First-principles data

LaIrSn (No. 189) by r2SCAN -> G-modulus 39 GPa, modulus of elasticity in tension 106 GPa
Y$_{3}$NTe$_{3}$ (No. 14) by r²SCAN+rVV10 -> density 5.60 g cm⁻³, formation energy ΔE$_{cp}$ relative to the most competing phases -3 meV/atom, E$_{coh}$ 5.41 eV per atom
RuAl$_{2}$(111) surface (No. 70) by r2SCAN -> surface energy 2.23 J/m2
HfTa3N6 (P21/m), double counting: following, bands: r2scan, kelvin: 600 by r²SCAN+DMFT at 600 K -> magnetic-ion share of the DMFT DOS at the gap edge where that share is smaller (0 if gapless or if a wide band sets the gap) 0.00 %
EuNi2Ga3 (Cmcm) by r2SCAN -> B$_{0}$ 100 GPa
Ca$_{3}$FeRhO$_{6}$(11$\bar{2}$0) surface (No. 167) by r2SCAN -> surface energy 1.06 J/m2
MgAl2SiN4 (I-42m) by r2SCAN -> computed smallest direct band-gap energy E$_{g}$,dir 4.04 eV
La$_{2}$Ni$_{2}$Ge (No. 71) by r2SCAN -> volume per atom 20.2 Å3/atom
half-Heusler ZrRhBi(100) surface by r2SCAN -> surface energy 1.53 J/m2
NaV3O7 (C2) by r2SCAN -> density 3.47 g cm⁻³, formation energy ΔE$_{cp}$ relative to the most competing phases 15 meV/atom, E$_{coh}$ 5.74 eV per atom
Sr2Co4GaSi3 (P4mm) by PBEsol -> total magnetic moment per atom 0.00 μB/atom
Ca3C3Cl2 (Cmcm) by HSE06 -> computed smallest direct band-gap energy E$_{g}$,dir 2.08 eV
Mg2SnSe4 (Pnma) by r²SCAN+rVV10 -> density 4.59 g cm⁻³, formation energy ΔE$_{cp}$ relative to the most competing phases 11 meV/atom, E$_{coh}$ 3.58 eV per atom
Ag$_{3}$TeS (No. 2) by r²SCAN+rVV10 -> formation energy -0.03 eV per atom
Pt$_{9}$In$_{2}$Bi (No. 123) by the RPA on formation and cohesion (on r²SCAN's orbitals) (remark: from fcc In) -> RPA formation energy -0.332 eV per atom
Zr$_{5}$Al$_{3}$N(10$\bar{1}$0) surface (No. 193) by LDA -> E$_{vac}$ − E$_{F}$ 4.67 eV
Co3Ga2 (P4/mmm) by r²SCAN+rVV10 -> B$_{0}$ 189 GPa
CsMgFeF$_{6}$ (No. 74) by r²SCAN+U -> density 3.91 g cm⁻³, formation energy ΔE$_{cp}$ relative to the most competing phases -19 meV/atom
BaMg2Sb2 (P-3m1) by the RPA on formation and cohesion (on r²SCAN's orbitals) -> RPA formation energy -0.97 eV per atom, atomisation energy per atom within the random phase approximation (RPA) 2.97 eV per atom
α-zinc metaphosphate (No. 15) by r²SCAN+rVV10 -> density 3.68 g cm⁻³, formation energy ΔE$_{cp}$ relative to the most competing phases -43 meV/atom, E$_{coh}$ 5.14 eV per atom; vs observed: ZnP2O6 (amorphous): density = 2.88 g/cm³ (melt-quenched glass)
TaFeGe (No. 62) by r2SCAN -> volume per atom 14.5 Å3/atom
KSrPS$_{4}$ (No. 62) by r²SCAN+rVV10 -> B$_{0}$ 23 GPa
FeCoB2 (Pmn21), double counting: fixed, bands: pbesol, kelvin: 600 by PBEsol+DMFT at 600 K with a fixed double counting -> magnetic-ion share of the DMFT DOS at the gap edge where that share is smaller (0 if gapless or if a wide band sets the gap) 0.00 %, mean long-time local moment on iron in dynamical mean-field theory 0.86 μB
Mn$_{3}$InC (No. 221) by r2SCAN -> computed E$_{g}$ 0.00 eV
L21 Co$_{2}$TiSi by r2SCAN -> maximum local moment m$_{max}$ 1.17 μB, net magnetization 0.50 T, modulus of the electron spin polarization P(E$_{F}$) 100 %, energy by which FM order is favored over the best competing order 144 meV per magnetic atom; vs observed: saturation moment per atom = 0.49 μB (L2_1 Heusler, 5 K, SQUID magnetometry)
Bi$_{2}$NiO$_{6}$ (No. 136) by r²SCAN+U -> B$_{0}$ 154 GPa
Ca5SeS4 (I4/mmm) by the RPA on formation and cohesion (on r²SCAN's orbitals) -> atomisation energy per atom within the random phase approximation (RPA) 4.52 eV per atom, RPA formation energy -2.41 eV per atom
MnNi$_{3}$Ge$_{2}$ (No. 194) by r2SCAN -> G-modulus 57 GPa, modulus of elasticity in tension 151 GPa
strontium disulfide (SrS$_{2}$) (No. 140) by r²SCAN+rVV10 -> B$_{0}$ 56 GPa
lutetium monogermanide (LuGe) (No. 63) by r2SCAN -> volume per atom 21.1 Å3/atom
Li5GaF8 (P4332) by HSE06 -> computed smallest direct band-gap energy E$_{g}$,dir 8.99 eV, computed SOC-corrected band gap 8.97 eV
half-Heusler MnCoSb, without spin polarization by r2SCAN -> density 8.59 g cm⁻³, E$_{coh}$ 2.95 eV per atom, D(E$_{F}$) 2.981 per eV per atom